Computed values

intermetallic Ti3CrRu4 [P4/mmm, tetragonal], (110) slab, 6.4 Å thick film by PBEsol (remark: doubtful) → spin polarization ratio near the Fermi energy 26.05 %
scandium niobate (ScNbO4) [C2/c, monoclinic], (010) slab, 10.5 Å thick film by HSE06 (remark: doubtful: the cells may differ in a second way, such as a distortion that only some of them made, so their differences needn't come from the stated change) → calculated band gap 5.01 eV [experiment: bulk ScNbO4 (monoclinic wolframite-type, P2/c): band gap 4.8 eV (powder, UV-vis diffuse reflectance)]
lithium peroxide (LiO) [P42/mnm, tetragonal], Li-site Mg, 1/16 substitution by r²SCAN → substitution energy E_sub -1.18 eV
intermetallic NbAu2 [P6/mmm, hexagonal], (10-10) slab, 8.0 Å thick film by LDA → calculated band gap 0.00 eV
Na3PS4 [Pmn21] by AM05 → atomic volume 26.5 Å³ per atom [experiment: Na3PS4 (P-421c): volume 21.44 Å³/atom (300 K, diffraction)]
yttrium silicide (YSi3) [I4/mmm, tetragonal], Y-site Bi (12-fold site), 1/8 substitution by optB88-vdW → density of states within about 0.4 eV of the Fermi energy 0.393 states/eV per atom
MgVO2 [I41/amd], Zr substituting for V, 1 in 8 by r²SCAN → total spin magnetic moment of the cell 1 Bohr magnetons, maximum atom-resolved spin moment 2.329 Bohr magnetons
In2TeS4 [I4/m], (100) surface, 14.5 Å film by r²SCAN → average nearest-neighbor distance 2.474 Å, distance between the top and bottom atomic planes of the slab 13.96 Å, minimum nearest-neighbour distance 2.415 Å
PbCsCl2Br [P4/mbm, tetragonal] by HSE06 → calculated band gap 2.72 eV [experiment: PbCsCl2Br (alloy, Pnma): band gap 2.88 eV]
copper mercury fluoride (CuHgF5) [P-1, triclinic] by HSE06 → calculated highest occupied to lowest unoccupied eigenvalue gap 2.198 eV, maximum atom-resolved spin moment 1.190 Bohr magnetons
Ta8Sn [I4/mmm], (110) surface, 13.9 Å film by HSE12s → density of states within about 0.2 eV of the Fermi energy 0.792 states/eV per atom
scandium iridium arsenide (Sc6IrAs2) [P-62m, hexagonal] by HSE12s → density of states within about 0.2 eV of the Fermi energy 0.870 states/eV per atom
SbS [P-3m1], neutral S-on-Sb antisite (site 3 of 3), 36-atom cell by rev-vdW-DF2 (remark: doubtful) → total spin magnetic moment of the cell 0.452 Bohr magnetons, maximum atom-resolved spin moment 0.021 Bohr magnetons
intermetallic V4MoAl [P4/mmm, tetragonal] by PBEsol (remark: doubtful: the average over energy may be far from the value at the Fermi level itself, and can even change the other way) → density of states within about 0.4 eV of the Fermi energy 0.974 states/eV per atom
intermetallic ZrCo4Pd [F-43m, cubic], neutral Zr antisite on the Pd site, 24 atoms/cell by r²SCAN+rVV10 → density of states within about 0.4 eV of the Fermi energy 0.808 states/eV per atom, spin polarization ratio near the Fermi energy -48.73 %, total spin magnetic moment of the cell 21.87 Bohr magnetons, maximum atom-resolved spin moment 1.679 Bohr magnetons
Hg2Cd4SSe5 [R3, rhombohedral] by r²SCAN+D3(BJ)-ATM → calculated largest Eg near the Fermi energy 0.529 eV, calculated highest occupied to lowest unoccupied eigenvalue gap 0.529 eV
Mn3N2, (101) film, about 11 Å thick, with Fe for the outermost Mn by vdW-DF-C09 → vacuum work function 4.75 eV
intermetallic SrAg2GaSn [Imm2, orthorhombic], (010) slab, 4.5 Å thick film by PET-OMAD-S (machine-learned potential) → surface energy γ 0.79 J/m²
barium europium iron oxide (BaEuFe2O5) [P4/mmm, tetragonal], neutral O interstitial, 36 atoms/cell by r²SCAN (remark: not the ground state) → density of states within about 0.4 eV of the Fermi energy 0.496 states/eV per atom, spin polarization ratio near the Fermi energy -0.88 %, total spin magnetic moment of the cell 61.46 Bohr magnetons, maximum atom-resolved spin moment 6.352 Bohr magnetons
tantalum niobium molybdenum silicide (TaNb2Mo2Si10) [Fmmm, orthorhombic], neutral Si vacancy defect (next to 2 Mo, 5 Si and 3 Ta), 45 atoms/cell by r²SCAN → average outward breathing displacement of the defect's nearest neighbours 0.014 Å, largest host-atom relaxation distance 0.076 Å
intermetallic WFe4Al [F-43m, cubic], neutral Al antisite on the Fe site, 24 atoms/cell by PBEsol → density of states within about 0.4 eV of the Fermi energy 0.986 states/eV per atom, spin polarization ratio near the Fermi energy -6.78 %, total spin magnetic moment of the cell 19.48 Bohr magnetons, maximum atom-resolved spin moment 1.482 Bohr magnetons
Al2Ga2PSbAs2 [Pm, monoclinic] by HSEsol → atomic volume 23.1 Å³ per atom
AuNaI4O12 [P1, triclinic], I-site Ge (site 2 of 4), 1/8 substitution by r²SCAN → total spin magnetic moment of the cell 1 Bohr magnetons, maximum atom-resolved spin moment 0.261 Bohr magnetons
strontium palladium antimonide (Sr3Pd4Sb4) [Pmmm, orthorhombic], neutral Sr antisite on the Sb site (3-fold site), 33-atom simulation cell, with respect to the elemental phases by PET-OMat-S (machine-learned potential) → formation energy 1.45 eV
stannite copper cadmium germanium selenide [I-42m, tetragonal], Cd-site Rh, 1/5 substitution by AM05 (remark: doubtful: the moment doesn't fit the electron count, so bands are partly filled on this k-mesh) → total spin magnetic moment of the cell 0.629 Bohr magnetons, maximum atom-resolved spin moment 0.219 Bohr magnetons
Zr3TiSb2As2 [P3m1], Y substituting for Zr (site 2 of 3), 1 in 12 by PET-MAD-S 1.6 (machine-learned potential) → substitution energy E_sub -0.67 eV
intermetallic Ti3Ni [P4/mmm, tetragonal] by r²SCAN+rVV10 → atomic volume 15.0 Å³ per atom
tantalum disilicide (TaSi2) [P3112, trigonal], Si-site vanadium, 1/18 substitution by OFR2 → density of states within about 0.4 eV of the Fermi energy 0.342 states/eV per atom
R-niobium pentoxide, (010) slab, 7.6 Å thick film by MACE-MPA-0 (machine-learned potential) → surface energy γ 0.63 J/m²
intermetallic WCo8 [I4/mmm, tetragonal] by r²SCAN+rVV10 (remark: doubtful: it includes the strain energy of another functional's geometry) → ΔEf 0.12 eV per atom
Sc6AsP2Sb2Bi [C2/m] by r²SCAN → average bond length from As to its 6 closest atoms 2.738 Å, average bond length from P to its 6 closest atoms 2.706 Å
W4B3 [C2/m], (010) surface, 7.7 Å film by HSE06 (remark: doubtful: it includes the strain energy of another functional's geometry) → surface energy γ 3.80 J/m²